| Compound | Space group | Case | Theory | Calculated band gap [eV] | experiment |
|---|---|---|---|---|---|
| Al3 Pt1 | P63/mmc, No. 194 | - | LDA | 0.0 | - |
| F4 Mg1 Pb1 | Cmcm, No. 63 | - | B1WC | 6.5 | - |
| K3 Na1 Nb4 O12 | Im-3m, No. 229 | biaxial ε_∥ = -3.6%, (111) plane | HSE06 | 2.8 | - |
| Ca8 Rh1 | Fm-3m, No. 225 | - | HSE06 | 0.0 | - |
| X2-Y2SiO5 | C2/c | +1.5% biaxial strain in the (010) plane | CAM-B3LYP | 9.6 | unstrained Y2SiO5 (C2/c): optical gap = 6.69 eV (8 K) |
| Mo4 Pt1 Rh1 | F-43m, No. 216 | - | TM | 0.0 | - |
| CaSc2O4 | Pnma | at 5 GPa | ωB97X | 10.5 | - |
| 3C-barium ruthenate | - | at a pressure of 12 GPa | BLYP | 0.0 | - |